Calculations on As substituting for Fe in B2 CoFe (Pm-3m) (1 in 16) with DFT (PBEsol) yield a substitutional energy of -0.18 eV.
Calculations on a thin (100)-oriented layer of Ta$_4$Co$_5$ (slab thickness ca. 12 Å, Miller indices {110} in the underlying cubic lattice, Ru substitution at the outermost Co positions) with hybrid DFT (HSE06) yield a calculated band gap of 0.00 eV.
Calculations on Bi (P6$_3$/mmc) with hybrid DFT (HSE06) yield a calculated energy of the lowest unoccupied state relative to the highest occupied state of 0.000 eV.
With DFT (PBEsol), we obtain for the CrZrCN(11$\bar{2}$0) surface (R3m) (slab thickness = 9.4 Å) (remark: not the ground state; doubtful) a density of states within about 0.2 eV of the Fermi energy of 0.462 states/eV per atom, a spin polarisation near the Fermi level of 3.75 % and a maximum local spin moment of 1.627 Bohr magnetons.
With DFT (r2SCAN), we obtain for Br incorporated on the S sublattice (next to 2 Ag and 2 Pt) in Pt$_2$AgS$_4$ (P2/m) (on 1 of 16 sublattice sites) an a-axis lattice constant of 6.322 Å, a b lattice parameter of 7.239 Å, a lattice parameter c of 6.806 Å, an avg. dopant–NN distance (4 neighbors) of 2.773 Å and a relative change in volume per atom of 1.940 %.
Calculations on MgCr$_5$Te$_3$Se$_5$ (Cm) with SevenNet-0 (machine-learned potential) yield an atomic volume of 22.6 Å^3/atom.
Calculations on Ag substituting for Pd (12-fold site) in Pd5InGe (P4/mmm) (1 in 20) with DFT (r2SCAN) yield an a-axis lattice constant of 4.032 Å, a lattice parameter c of 6.970 Å, an avg. dopant–NN distance (12 neighbors) of 2.861 Å and a relative change in volume per atom of 0.514 %.
Calculations on the RuCoPbO$_6$(11$\bar{2}$0) surface (P312) (slab thickness = 7.6 Å) with DFT (r2SCAN) (remark: doubtful) yield a magnetization M of 0.18 μB/atom.
With DFT (r2SCAN), we obtain for Ga5N2As2Sb (Cm) an atomic volume of 18.5 Å^3/atom.
With DFT (PBEsol), we obtain for KVHFCl2 (Pmmm) a calculated band gap of 0.00 eV.
Calculations on Pt incorporated on the Ir sublattice (site 2 of 2) in MoIr$_2$ (Pnma) (on 1 of 16 sublattice sites) with vdW-DF2 (remark: doubtful: it includes the strain energy of another functional's geometry) yield a substitutional energy of 0.26 eV.
With DFT (r2SCAN), we obtain for In3P2Sb (Pmm2) a formation energy per atom of -0.28 eV per atom.
Calculations on W3Ta2MoAl2 (Pm) with DFT (r2SCAN) yield a mean separation ⟨d⟩ between molybdenum and its 14 closest neighbors of 2.925 Å and a mean separation ⟨d⟩ between tantalum and its 14 closest neighbors of 2.926 Å.
Calculations on Ca3Al2Si2 (Immm) with optPBE-vdW yield a calculated band gap of 0.00 eV.
Calculations on Cu incorporated on the Co sublattice in V$_6$RuCo (Pm$\bar{3}$) (on 1 of 4 sublattice sites) with DFT (r2SCAN) yield a density of states within about 0.4 eV of the Fermi energy of 0.863 states/eV per atom.
Calculations on Mn$_2$Fe$_4$CoNi$_2$Pd$_3$ (Pmm2) with PET-OMat-S (machine-learned potential) yield a transverse elastic wave velocity in the polycrystal of 2.514 km s⁻¹ and a Debye temperature Θ$_D$ from the average sound velocity of 357.3 K.
With DFT (r2SCAN), we obtain for Be substituting for Sn in Ruddlesden-Popper Ba2SnO4 (I4/mmm) (1 in 5) an a-axis lattice constant of 4.173 Å, a lattice parameter c of 13.13 Å, an avg. dopant–NN distance (6 neighbors) of 2.014 Å and a relative change in volume per atom of -0.733 %.
Calculations on HfTiP (P31m) with DFT (r2SCAN) yield an a-axis lattice constant of 6.774 Å and a lattice parameter c of 3.623 Å.
With DFT (r2SCAN), we obtain for Hg incorporated on the Au sublattice in tetra-auricupride (AuCu) (on 1 of 16 sublattice sites) (remark: doubtful: two programs disagree under PBEsol) a substitutional energy of 0.55 eV.
Calculations on a neutral Y vacancy in LaYNiCu (Amm2) (24-atom cell, from the pure elements) with hybrid DFT (HSE06) (remark: doubtful: it includes the strain energy of another functional's geometry) yield a defect formation energy of 2.28 eV.
Calculations on delafossite CuGaO$_2$ (R$\bar{3}$m) with DSH yield a calculated largest E$_g$ near the Fermi energy of 3.057 eV and a calculated energy of the lowest unoccupied state relative to the highest occupied state of 3.057 eV. In experiments on it, the band gap is 2.55 eV (powder, optical absorption).
With PET-MAD-S 1.6+D3(BJ) (machine-learned potential), we obtain for the Fr$_4$RbBr$_5$(100) surface (Immm) (slab thickness = 10.2 Å) a surface energy of 0.19 J m-2.
With r2SCAN+SOC, we obtain for Ga substituting for Pb (site 2 of 3) in Pb4SeTe3 (Pmmm) (1 in 16) (remark: doubtful: it includes the strain energy of another functional's geometry) a substitutional energy of 0.86 eV.
With hybrid DFT (HSE06), we obtain for Sn incorporated on the As sublattice in Nb$_3$AsTe$_3$ (P6$_3$/m) (on 1 of 6 sublattice sites) a density of states within about 0.4 eV of the Fermi energy of 0.300 states/eV per atom.